Simulation summary

- VTe2, sheet: GGA-PBEsol WF 5.1 eV
- H2MoO6Pb in No. 148, with the lattice vectors of H2SnMoO6: HSE06@PBE computed energy band gap 2.4 eV
- HfSnTe4, nanosheet: GGA-PBEsol (remark: doubtful) DOS near EF (about ±0.2 eV) 0.321 states/eV per atom
- Y2MnP3 in P63/mmc: GGA-PBE highest spin moment of any atom 0.000 Bohr magnetons
- Ga6SSe5 in No. 8: r2SCAN+D3(BJ) computed energy band gap 1.5 eV
- zinc-blende InSb in F-43m, +3% biaxial strain in the (001) plane, other dimensions held: r²SCAN (remark: without LO-TO splitting) highest Γ-point phonon frequency 161 cm^-1 [experiment: unstrained InSb (zinc blende, F-43m): highest zone-centre phonon = 180 cm⁻¹ (Raman spectroscopy)]
- As2Cd3Cs2Se in No. 191: GGA-PBE (remark: doubtful: the cell is unstable against strain in DFT) elastic stiffness coefficient c11 7.89 GPa, elastic stiffness coefficient c12 29.46 GPa, elastic stiffness coefficient c13 1.38 GPa, elastic stiffness coefficient c33 14.11 GPa, elastic stiffness coefficient c44 0.68 GPa
- AlAs2In in No. 156: HSE06@PBE computed minimum direct band gap 1.258 eV
- AlGa2N3 in No. 44: GGA-PBEsol static k value 10
- CdHgSeTe in P3m1: GGA-PBE formation energy from the elements -0.4 eV per atom
- Al2BiLaO6 in No. 132: GGA-PBEsol formation energy from the elements -2.8 eV per atom
- GeIn3SbSe7 in No. 156, -2.25% equibiaxial strain in (0001), other strain components zero: rVV10 energy relative to the unstrained structure 10.58 meV atom⁻¹, average in-plane stress (σxx + σyy)/2 (tensile > 0) -2.961 GPa
- Pb3Sn in No. 12: r²SCAN computed energy band gap 0.0 eV
- GaInP2 in No. 156: GFN1-xTB (tight binding) GH 32.82 GPa, VRH Young's modulus 85.34 GPa, elastic stiffness coefficient c11 115.5 GPa, elastic stiffness coefficient c12 49.35 GPa, elastic stiffness coefficient c13 41.04 GPa, elastic stiffness coefficient c33 148.1 GPa
- Al2ClP in No. 187: rev-vdW-DF2 computed energy band gap 0.8 eV
- InB2AlN4 in P3m1: GGA-PBE hole effective mass (harmonic mean over directions) 0.614 m_e